1. TeO2 (P3221): r²SCAN average volume per atom 18.6 Å³ per atom [experiment: TeO2 (P41212): volume 14.70 Å³/atom (diffraction)]
2. Ca5Ta4O15 (P-3c1, no. 165): r2SCANh average volume per atom 12.5 Å³ per atom
3. Ge4NbWN8 (Pmma): r²SCAN average volume per atom 11.6 Å³ per atom
4. Li4Ta2O7 (P-1, no. 2): r²SCAN average volume per atom 10.3 Å³ per atom
5. Pt8Si3B (Cm, no. 8): r²SCAN average volume per atom 14.9 Å³ per atom
6. LaIn(BO3)2 (R-3, no. 148): r²SCAN average volume per atom 12.1 Å³ per atom
7. YBi3Ge3Se9S3 (R3c, no. 161): r²SCAN average volume per atom 25.5 Å³ per atom
8. AlVO4 (P-1, no. 2): r2SCAN+U average volume per atom 11.8 Å³ per atom
9. FeVO3 (Pna2_1, no. 33): r2SCAN+U average volume per atom 9.8 Å³ per atom
10. Cs2CdGeSe4 (C2/c, no. 15): r2SCAN+rVV10 average volume per atom 33.7 Å³ per atom
11. Na2N (I4/mmm): rev-vdW-DF2 average volume per atom 23.2 Å³ per atom
12. Ba3GeO4 (Pmn2_1, no. 31): r2SCAN+rVV10 average volume per atom 19.8 Å³ per atom